Simulation summary

Task: estimate the HSE06 result for Cd3S2Se [Imm2].
Answer: volume 26.6 Å³ per atom

Experiment gives MoAs2 (C2) a volume of 16.77 Å³/atom (diffraction).
Task: estimate the r2SCAN result for molybdenum diarsenide (MoAs2) [C2/m].
Answer: volume 17.0 Å³ per atom

Task: estimate the r2SCAN+D4 result for Mg2Zn2TeS3 [Cm].
Answer: volume 23.1 Å³ per atom

Task: estimate the PET-OMat-S (machine-learned potential) result for Fe5Sn [P-3m1].
Answer: volume 13.0 Å³ per atom

As measured, Sc2Si2O7 (C2/m) at ambient pressure has a volume of 11.47 Å³/atom (diffraction).
Q: What does rigid-ion Morse (force field) give for pyrochlore scandium pyrosilicate (under 4 GPa pressure)?
A: The volume is 9.5 Å³ per atom.

Q: What does LDA give for Ti4ZnAlN2 [P-6m2]?
A: The volume is 12.5 Å³ per atom.

Q: What does r2SCAN give for ordered In0.5Ga0.5O [R-3m]?
A: The volume is 12.6 Å³ per atom.

Task: estimate the LDA result for Au3InPd2 [P-6m2].
Answer: volume 16.4 Å³ per atom

Task: estimate the PBEsol result for RuTa2Ti [I4/mmm].
Answer: volume 16.0 Å³ per atom

Task: estimate the GFN1-xTB (tight binding) result for InAl4P5 [R3m].
Answer: volume 22.5 Å³ per atom

Task: estimate the PBEsol result for LaPt2Zn2 [Fmmm].
Answer: volume 18.9 Å³ per atom

When unstrained CaMg2Bi2 (P-3m1) is measured, the volume is 29.76 Å³/atom (diffraction).
Task: estimate the PET-OMAD-S (machine-learned potential) result for CaMg2Bi2 [P-3m1] (+0.75% biaxial strain in the (0001) plane).
Answer: volume 29.8 Å³ per atom